Simulation summary

CaAl4 [I4/mmm] was studied in r2SCAN meta-GGA, where its V/N equals 21.0 Å^3/atom. YbSc2 [I4/mmm] was studied in r2SCAN meta-GGA, where its magnetization M equals 0.14 Bohr magnetons per atom. 2H-LiTaS2 [P63/mmc] was studied in r2SCAN meta-GGA, where its optical dielectric constant equals 10.89, its min ω_opt(Γ) equals 47 cm^-1 and its highest Γ-point phonon frequency including LO–TO splitting equals 465 cm^-1. Within r2SCAN meta-GGA, rubidium germanium bromide [Pna2_1] is found to have a magnetization M of 0.00 Bohr magnetons per atom. Within DFT (PBEsol), Li6Cd5 [Ibam] is found to have a volumetric mass density of 4.99 g/cm³ and an electronic density of states at the Fermi level N(EF) of 0.32 per eV per atom. Within r2SCAN+rVV10, KB2F7 [C2] is found to have a min ω_opt(Γ) of 59 cm^-1 and a highest Γ-point phonon frequency including LO–TO splitting of 1306 cm^-1. PbInAlSe3 [P3m1] was studied in optB86b-vdW, where its V/N equals 25.4 Å^3/atom. Within PBEsol, from the optical spectrum, Ir2GaGe [Fm-3m] (wavelength: 800, thickness: 10) is found to have a plasma frequency ωp of the free electrons of 6.04 eV. Within r2SCAN meta-GGA, Ba4Pd3Si5 [Pmm2] is found to have a formation enthalpy of -0.55 eV per atom. weberite-type Y3TaO7 [C222_1] was studied in r2SCAN meta-GGA, where its V/N equals 13.3 Å^3/atom. In experiments on it, the volume is 13.17 Å³/atom (diffraction). lithium hexafluoroarsenate [R-3] was studied in r2SCAN meta-GGA, where its magnetization M equals 0.00 Bohr magnetons per atom. Within r2SCAN meta-GGA, Ruddlesden–Popper Ba3Zr2O7 is found to have a volumetric mass density of 6.08 g/cm³, a formation energy with respect to competing phases of -1 meV/atom and a cohesive energy of 6.59 eV per atom. Within r2SCAN+rVV10, NaNbSe2 [P6_3/mmc] is found to have a V/N of 20.1 Å^3/atom. When it is measured, the volume is 20.10 Å³/atom (diffraction). Within r2SCAN+rVV10, Sc2RhO2 [I4/mmm] is found to have a largest atom-resolved magnetic moment of 0.48 Bohr magnetons, a μ0M of 0.08 T, a magnitude of the spin polarisation of the Fermi-level density of states of 77 % and a min(E_non-FM) − EFM of 8 meV per magnetic atom. NaAg3S2 [Fd-3m] was studied in r2SCAN meta-GGA, where its theoretical Kane parameter Ep for the transition across the lowest direct bandgap equals 0.00 eV. copper germanium telluride [Imm2] was studied in r2SCAN+rVV10, where its V/N equals 26.4 Å^3/atom. wurtsalt ZnZrN2 was studied in r2SCAN meta-GGA, where its volumetric mass density equals 6.24 g/cm³, its formation energy with respect to competing phases equals -57 meV/atom and its cohesive energy equals 5.31 eV per atom. Cs2TeSeS [Cm] was studied in r2SCAN+rVV10, where its V/N equals 36.3 Å^3/atom. Within HSE06 hybrid DFT, β-Na2ThF6 is found to have a theoretical band gap of 9.12 eV. Within r2SCAN meta-GGA, tetragonal yttrium dicarbide is found to have a highest Γ-point phonon frequency without LO–TO splitting of 1675 cm^-1, a min. optical phonon freq. of 328 cm^-1 and a root mean square phonon frequency ω_rms of 633 cm^-1. TiBeSi [I4_1md] was studied in r2SCAN meta-GGA, where its magnetization M equals 0.00 Bohr magnetons per atom. Within r2SCAN meta-GGA, InPb2Sn [P4/mmm] is found to have a volumetric mass density of 9.20 g/cm³, a formation energy with respect to competing phases of 76 meV/atom, a cohesive energy of 2.75 eV per atom and an electronic density of states at the Fermi level N(EF) of 0.53 per eV per atom. BiSCl [P3m1] was studied in G0W0 with spin-orbit coupling, where its theoretical band gap equals 1.86 eV. In experiments on BiSCl (Pnma), the band gap is 1.89 eV (experimental value quoted from Springer Materials). Within r2SCAN meta-GGA, beta-gallium oxyhydroxide [Pmn2_1] is found to have a V/N of 7.9 Å^3/atom. As measured, GaO(OH) (Pnma) has a volume of 8.21 Å³/atom (303 K, diffraction).